Calculated properties

## B1 titanium(IV) carbide, point defect Gd_{Ti}, 1 in 16
PBEsol results
a-axis length: 4.342 Å
⟨dNN⟩ (dopant site, 6-fold coordination): 2.272 Å
atomic volume change ΔΩ/Ω0: 3.434 %

## KGeTaS5 [#2], point defect Hf_{Ta}, 1 in 6
r2SCAN results
a-axis length: 7.023 Å
lattice parameter b: 6.977 Å
c-axis lattice parameter: 9.044 Å
⟨dNN⟩ (dopant site, 6-fold coordination): 2.548 Å
atomic volume change ΔΩ/Ω0: -0.625 %

## Y2RhSi3 [#194], point defect Zr_{Y} (next to 12 Si), 1 in 8
r2SCAN results
a-axis length: 8.119 Å
c-axis lattice parameter: 7.833 Å
⟨dNN⟩ (dopant site, 12-fold coordination): 3.031 Å
atomic volume change ΔΩ/Ω0: -2.157 %

## TaMo3Se8 [#187]
r²SCAN+D3(BJ) results
a-axis length: 3.341 Å
c-axis lattice parameter: 25.91 Å

## wurtz-stannite MgCu2SiS4, point defect Cl_{S} (site 2 of 3), 1 in 16
r2SCAN results
a-axis length: 7.508 Å
lattice parameter b: 6.405 Å
c-axis lattice parameter: 6.305 Å
⟨dNN⟩ (dopant site, 4-fold coordination): 2.528 Å
atomic volume change ΔΩ/Ω0: 1.695 %

## Li6CuB4O10 [#1]
r2SCAN results
a-axis length: 4.797 Å
lattice parameter b: 6.387 Å
c-axis lattice parameter: 7.146 Å

## bromellite (beryllium monoxide)
r2SCAN results
a-axis length: 2.694 Å
c-axis lattice parameter: 4.376 Å
theoretical density: 3.019 g cm⁻³
average nearest-neighbor distance: 1.645 Å
mean nearest-neighbour (NN) distance of oxygen for a coordination number of 4: 1.647 Å
expt.: a = 2.698, c = 4.38 Å (hexagonal), density 3.03 g/cm³ (wurtzite)

## LaY4As5 [#12]
r2SCAN results
a-axis length: 13.84 Å
lattice parameter b: 4.173 Å
c-axis lattice parameter: 10.23 Å
theoretical density: 5.616 g cm⁻³
average nearest-neighbor distance: 2.918 Å
angle β between the conventional lattice vectors a and c: 119.5 deg

## TaWMo2Se8 [#44], point defect Ga_{Mo}, 1 in 4
r²SCAN+D3(BJ) results
a-axis length: 3.391 Å
lattice parameter b: 25.70 Å
c-axis lattice parameter: 5.890 Å
atomic volume change ΔΩ/Ω0: 2.681 %

## In2Ga2PAs3 [Pm]
r2SCAN results
a-axis length: 7.171 Å
lattice parameter b: 4.110 Å
c-axis lattice parameter: 13.68 Å

## CsYMnBr6 [#149], point defect K_{Cs}, 1 in 6
r2SCAN results
a-axis length: 7.105 Å
c-axis lattice parameter: 8.067 Å
⟨dNN⟩ (dopant site, 6-fold coordination): 3.497 Å
atomic volume change ΔΩ/Ω0: -1.684 %

## PtPd12Sn3 [P4/mmm]
r2SCAN results
a-axis length: 4.000 Å
c-axis lattice parameter: 15.75 Å

## LaZn2GaAl, thin (100)-oriented layer, about 10 Å thick ({100} on the underlying tetragonal axes)
PBEsol results
a-axis length: 4.215 Å
lattice parameter b: 10.79 Å
average nearest-neighbor distance: 2.654 Å
geometric thickness (center to center of the outermost atoms): 8.697 Å

## Ta5Ti3C8 [R3m], P substituting for C (site 2 of 8), 12.5% P
r2SCAN results
a-axis length: 3.160 Å
c-axis lattice parameter: 63.19 Å
⟨dNN⟩ (dopant site, 6-fold coordination): 2.558 Å
atomic volume change ΔΩ/Ω0: 5.647 %

## ilmenite cadmium metastannate [#148]
r2SCAN results
a-axis length: 5.476 Å
c-axis lattice parameter: 15.02 Å
expt.: a = 5.453, c = 14.96 Å (ilmenite, 298 K)

## Y2Ni4AlSi3 [C222], Ge substituting for Si (4-fold site), 1 in 9
r2SCAN results
a-axis length: 5.585 Å
lattice parameter b: 5.599 Å
c-axis lattice parameter: 9.636 Å
⟨dNN⟩ (dopant site, 4-fold coordination): 2.420 Å
atomic volume change ΔΩ/Ω0: 0.553 %

## IrRh5Al6 [#12]
r2SCAN results
a-axis length: 4.216 Å
lattice parameter b: 12.64 Å
c-axis lattice parameter: 5.960 Å

## FePt2Ni [P4/mmm], Cd substituting for Fe, 1 in 8
r2SCAN results
a-axis length: 3.869 Å
c-axis lattice parameter: 3.665 Å
⟨dNN⟩ (dopant site, 12-fold coordination): 2.760 Å
atomic volume change ΔΩ/Ω0: 1.357 %

## Ta2BSe2, point defect S_{Se} in a sheet, 1 in 14
r2SCAN results
a-axis length: 3.378 Å
geometric thickness (center to center of the outermost atoms): 5.909 Å
⟨dNN⟩ (dopant site, 3-fold coordination): 2.475 Å
relative change in area per atom: -0.280 %

## NaCl-type lanthanum monoselenide
r2SCAN results
a-axis length: 6.107 Å
theoretical density: 6.353 g cm⁻³
average nearest-neighbor distance: 3.054 Å
mean nearest-neighbour (NN) distance of selenium for a coordination number of 6: 3.054 Å
expt.: a = 6.066 Å (NaCl type)

## Hf3C2Sn [#194], point defect Al_{Sn}, 1 in 6
r2SCAN results
a-axis length: 3.318 Å
c-axis lattice parameter: 19.67 Å
⟨dNN⟩ (dopant site, 12-fold coordination): 3.179 Å
atomic volume change ΔΩ/Ω0: -0.546 %

## Ti2Co6B [#225], point defect Pd_{Co}, 1 in 24
r2SCAN results
remark: doubtful
a-axis length: 7.323 Å
avg. dopant–NN distance: 2.033 Å
atomic volume change ΔΩ/Ω0: 1.357 %

## strontium tin oxide (SrSnO3) [#74], point defect P_{O} (4-fold site), 16.7% P
r2SCAN results
a-axis length: 6.165 Å
lattice parameter b: 8.057 Å
c-axis lattice parameter: 6.165 Å
⟨dNN⟩ (dopant site, 2-fold coordination): 2.505 Å
atomic volume change ΔΩ/Ω0: 15.31 %

## monoclinic scandium sesquioxide, point defect La_{Sc} (site 3 of 3), 1 in 12
r2SCAN results
a-axis length: 13.32 Å
lattice parameter b: 3.249 Å
c-axis lattice parameter: 8.123 Å
⟨dNN⟩ (dopant site, 6-fold coordination): 2.383 Å
atomic volume change ΔΩ/Ω0: 4.415 %

## Zr5Te4 [#87], point defect Ru_{Zr} (12-fold site), 1 in 15
r2SCAN results
a-axis length: 10.86 Å
c-axis lattice parameter: 3.847 Å
⟨dNN⟩ (dopant site, 12-fold coordination): 3.102 Å
atomic volume change ΔΩ/Ω0: -0.916 %

## wurtz-stannite MgCu2SiSe4
HSE06 results
a-axis length: 7.983 Å
lattice parameter b: 6.835 Å
c-axis lattice parameter: 6.539 Å
expt.: a = 7.953, b = 6.797, c = 6.507 Å (single crystal, 293 K, single-crystal X-ray diffraction, on the paper's own axes)

## tungstia (WO3) [#19], point defect Nb_{W}, 1 in 8
PBEsol results
a-axis length: 5.362 Å
lattice parameter b: 5.365 Å
c-axis lattice parameter: 7.794 Å
⟨dNN⟩ (dopant site, 6-fold coordination): 1.979 Å
atomic volume change ΔΩ/Ω0: 2.733 %

## HfTiSi [#62]
r2SCAN results
a-axis length: 6.846 Å
lattice parameter b: 3.719 Å
c-axis lattice parameter: 8.108 Å
theoretical density: 8.188 g cm⁻³
average nearest-neighbor distance: 2.636 Å
shortest interatomic distance: 2.572 Å

## WC-type tungsten mononitride
PBEsol results
a-axis length: 2.844 Å
c-axis lattice parameter: 2.883 Å
theoretical density: 16.27 g cm⁻³
average nearest-neighbor distance: 2.185 Å
mean nearest-neighbour (NN) distance of nitrogen for a coordination number of 6: 2.185 Å
expt.: a = 2.893, c = 2.826 Å (delta, hexagonal), density 15.94 g/cm³ (hexagonal)

## Pt3Al [I4/mcm], W substituting for Pt (site 1 of 2), 4.17% W
r2SCAN results
a-axis length: 5.523 Å
c-axis lattice parameter: 7.773 Å
⟨dNN⟩ (dopant site, 12-fold coordination): 2.760 Å
atomic volume change ΔΩ/Ω0: 0.429 %

## Ga6Al2N5P3 [#6]
r2SCAN results
a-axis length: 5.914 Å
lattice parameter b: 3.414 Å
c-axis lattice parameter: 11.18 Å

## RuIn2 [#123], point defect Mg_{In}, 1 in 16
r2SCAN results
a-axis length: 4.552 Å
c-axis lattice parameter: 3.038 Å
⟨dNN⟩ (dopant site, 10-fold coordination): 2.976 Å
atomic volume change ΔΩ/Ω0: -0.329 %